Computed values

Mg2HfIn3 (space group P4/mmm), (103) surface / r²SCAN / work function Φ: 3.96 eV
InGa2Te3 (space group C2/m) / r2SCAN+rVV10 / cell volume per atom: 32.2 Å³/atom
cubic Cu1 Se1 Te1 (space group P2_13), (210) slab / r2SCAN+rVV10 / E_surf: 0.49 J/m^2
tetragonal Ga1 Hf4 Ni1 (space group P4/mcc), (111) slab / r²SCAN / work function Φ: 3.77 eV
monoclinic K3 Mn1 O8 V2 (space group C2/m) / r2SCAN+U / calculated energy gap: 2.14 eV
trigonal O6 Sr1 Te1 Zr1 (space group P312) / r²SCAN / cell volume per atom: 14.8 Å³/atom
tetragonal Sn1 Tb5 Te4 (space group I4/m) / PBEsol (remark: 4f moments left out) / magnetic moment per atom: 0.00 μ_B/atom
orthorhombic Ba1 F5 Sb1 (space group Pbcm) / r2SCAN+rVV10 / cell volume per atom: 17.0 Å³/atom; vs measured: volume = 17.44 Å³/atom (diffraction)
Th5PSe4 (space group I4/mmm) / r2SCAN+rVV10 / cell volume per atom: 25.8 Å³/atom
Ag2HgSiSeS3 (space group Cm) / evGW0 from r2SCAN / smallest direct gap from eigenvalue self-consistent GW0: 1.74 eV
triclinic Cs4 P7 S28 Sc4 Ta1 (space group P1) / HSEsol / calculated energy gap: 2.96 eV
defect chalcopyrite cadmium indium telluride / HSE06 / calculated smallest direct gap: 1.67 eV / calculated band gap with SOC: 1.36 eV; vs measured: smallest direct gap = 1.25 eV, band gap = 1.15 eV (293 K, indirect, unpolarized, optical absorption)